Computed values

## BaPbZr₂O₆ (I4mm)
PBEsol results
atomic volume: 14.6 Å³/atom

## Ba₂LaTaO₆ (R-3), +4.5% (0001) biaxial strain
r2SCAN results
atomic volume: 17.1 Å³/atom

## CuInO₂ (R3m), at p = 1.5 GPa
CHGNet 0.3.0 (machine-learned potential) results
atomic volume: 13.9 Å³/atom
lab value: CuInO2 (R-3m) at ambient pressure: volume 13.60 Å³/atom (diffraction)

## ordered KSn₀.₅Ge₀.₅O₂ (C2)
LAK results
atomic volume: 17.4 Å³/atom